With HSE06, we obtain for Rb2EuCdBi2 in P-4m2 a computed band gap of 0.72 eV.

Calculations on HgCd2AuO4 in C2/m with HSE06 yield a computed band gap of 0.25 eV.

Calculations on Y2MnPd9 in P4/mmm with r2SCAN yield a computed band gap of 0.00 eV.

Calculations on MnNi12Si3 in P4/mmm with r2SCAN yield a computed band gap of 0.00 eV.

Calculations on Cs2OsBr2F4 in Fmmm with HSE06 yield a computed band gap of 1.91 eV.

Calculations on LiPbPuCl6 in P-31c with HSE06 yield a computed band gap of 3.53 eV.

With HSE06, we obtain for CsCl-type rubidium bromide in Pm-3m a computed band gap of 5.40 eV. Experiment gives RbBr (Fm-3m) a band gap of 7.7 eV (single crystal).

Calculations on NiIrAsO6 in P-31c with HSE06 yield a computed band gap of 0.47 eV.

Calculations on La7PS5 in Cmcm with HSE06 yield a computed band gap of 0.00 eV.

With HSE06, we obtain for RbMnScTe3 in Cmcm a computed band gap of 1.88 eV.

Calculations on Y4GeBi2Se in P2/m with HSE06 yield a computed band gap of 0.00 eV.

With HSE06, we obtain for NaHCl2 in R-3m a computed band gap of 6.80 eV.

With HSE06, we obtain for CaPbBr4 in P2/m a computed band gap of 4.13 eV.

Calculations on Cs2CaMnI6 in P-3m1 with r²SCAN+U+rVV10 yield a computed band gap of 3.22 eV.

Calculations on K3Ce2ErS6 in C2/m with HSE06 (remark: 4f levels left out) yield a computed band gap of 2.94 eV.

With HSE06, we obtain for RbZnInO3 in P2_1/m a computed band gap of 2.87 eV.

With HSE06, we obtain for C11H18F3NO3 in P21/m a computed band gap of 5.54 eV.

With GW (G₀W₀@r²SCAN), we obtain for M-YTaO4 in C2/c a computed band gap of 6.36 eV. Experimentally, it has an optical gap of 5.0 eV (single crystal, absorption edge from Tauc plots of polarized transmittance).

With r²SCAN+rVV10, we obtain for C11H8Cl4N3ORe in P-1 a computed band gap of 1.23 eV.

Calculations on Ni6SbAs in P4/mmm with HSE06 yield a computed band gap of 0.00 eV.

Calculations on Ca3Ge2Si2 in Immm with r2SCAN yield a computed band gap of 0.00 eV.

Calculations on ordered In0.5Al0.5Sb in P-4m2 with GW (G₀W₀@r²SCAN) yield a computed band gap of 1.39 eV.

Calculations on CaFeO2Cl in C2/m with HSE06 yield a computed band gap of 3.72 eV.

With HSE06, we obtain for CaAg2ZnF8 in P-1 a computed band gap of 2.86 eV.

With HSE06, we obtain for Tl2CdVF6 in Fm-3m a computed band gap of 1.53 eV.

With r2SCAN, we obtain for TaNi5Al4 in P4/mmm a computed band gap of 0.00 eV.

With r2SCAN, we obtain for Rh3Ir4Pt2 in C2/m a computed band gap of 0.00 eV.

With HSE06, we obtain for Ca2CdAsP in Cmc2_1 a computed band gap of 1.85 eV.

With HSE06, we obtain for PbPd2Pa2S6 in P-1 a computed band gap of 1.55 eV.

Calculations on Sr2PuO4 in Pbam with r2SCAN yield a computed band gap of 1.44 eV.

With HSE06, we obtain for La(CN2)Cl in P2_1/m a computed band gap of 4.66 eV.

Calculations on Ca4AgZn in P4/mmm with r2SCAN yield a computed band gap of 0.00 eV.